{"formula": "orthorhombic ordered Hf₀.₂₅Ti₀.₇₅Si", "sg": "Pmmm, no. 47", "case": "-0.5% (010) biaxial strain", "xc": "DFT-PBEsol", "V/N [Å³ per atom]": 14.8}
{"formula": "rock-salt TiN", "sg": "Fm3̄m, no. 225", "case": "-4.5% (001) biaxial strain", "xc": "DFT-PBE", "electronic density of states near the Fermi level (within about 0.2 eV) [states/eV per atom]": 0.386, "average band velocity magnitude at E_F [10⁵ m/s]": 7.473, "E_strained − E_unstrained [meV per atom]": 94.27, "average in-plane stress (tensile positive) [GPa]": -39.02}
{"formula": "tetragonal ordered ZnSe₀.₅Te₀.₅", "sg": "P4̄m2, no. 115", "xc": "DFT-PBEsol", "E_f [eV/atom]": -0.51}
{"formula": "orthorhombic ordered Cd₀.₂₅Zn₀.₇₅O", "sg": "Amm2, no. 38", "xc": "SevenNet-l3i5+D3(BJ) (machine-learned potential)", "V/N [Å³ per atom]": 13.2}
{"formula": "monoclinic Mg₅HgO₆", "sg": "C2/m, no. 12", "xc": "DFT (r2SCAN)", "calculated energy band gap [eV]": 1.94}
{"formula": "simple cubic Sb", "case": "under 1.5 GPa", "xc": "RPBE", "V/N [Å³ per atom]": 29.9, "measured": "Sb (Pm-3m) at ambient pressure: volume 31.55 Å³/atom (diffraction)"}
{"formula": "monoclinic Li₂AgH₃", "sg": "C2/m, no. 12", "xc": "BLYP", "electron effective mass m* [mₑ]": 0.18}
{"formula": "tetragonal TiTaGe₂", "sg": "P4/mmm, no. 123", "xc": "DFT-PBE", "V/N [Å³ per atom]": 16.4}
{"formula": "hexagonal Hg₂AsF", "sg": "P6̄m2, no. 187", "case": "-1.5% (0001) biaxial strain", "xc": "PET-OMat-S (machine-learned potential)", "E_strained − E_unstrained [meV per atom]": 3.814, "average in-plane stress (tensile positive) [GPa]": -1.775}
{"formula": "monoclinic ordered Hf₀.₆Zr₀.₄N", "sg": "C2/m, no. 12", "xc": "LAK", "remark": "doubtful: it includes the strain energy of another functional's geometry", "E_f [eV/atom]": -1.82}
{"formula": "monoclinic ordered In₀.₅Al₀.₅Sb₀.₂₅As₀.₇₅", "sg": "Pm, no. 6", "xc": "DFT (LDA)", "density [g cm⁻³]": 4.961, "⟨d_NN⟩ [Å]": 2.507, "unit-cell edge length a [Å]": 5.960, "cell parameter along the b axis [Å]": 4.213, "lattice parameter c [Å]": 8.401, "interaxial angle β in the conventional cell [deg]": 90.20}
{"formula": "cubic GeTe", "sg": "Fm-3m", "xc": "DFT (r2SCAN)", "V/N [Å³ per atom]": 26.7, "measured": "volume 27.27 Å³/atom (diffraction)"}
{"formula": "Li3PS4", "sg": "I-42m", "case": "+1.5% biaxial strain in the (110) plane", "xc": "DFT-PBE", "relative change in the (110) interplanar spacing [%]": -1.343}
{"formula": "α-LiAlO2", "sg": "R-3m", "xc": "SevenNet-0 (machine-learned potential)", "frequency of the lowest Γ-point optical mode (negative values denote imaginary frequencies) [cm⁻¹]": 227.0}
{"formula": "FePd", "sg": "R-3m", "xc": "r2SCAN+rVV10", "electronic density of states near the Fermi level (within about 0.2 eV) [states/eV per atom]": 0.794, "average band velocity magnitude at E_F [10⁵ m/s]": 4.190, "DOS spin polarization near E_F [%]": -66.76, "highest spin magnetic moment among all atomic sites [μB]": 3.104, "measured": "FePd (P4/mmm): ordered moment 2.9 μB (for Fe, neutron diffraction)"}
{"formula": "TiVO4", "sg": "I-4m2", "case": "started as Imm2", "xc": "DFT (LDA)", "remark": "doubtful: it includes the strain energy of another functional's geometry", "E_f [eV/atom]": -3.03}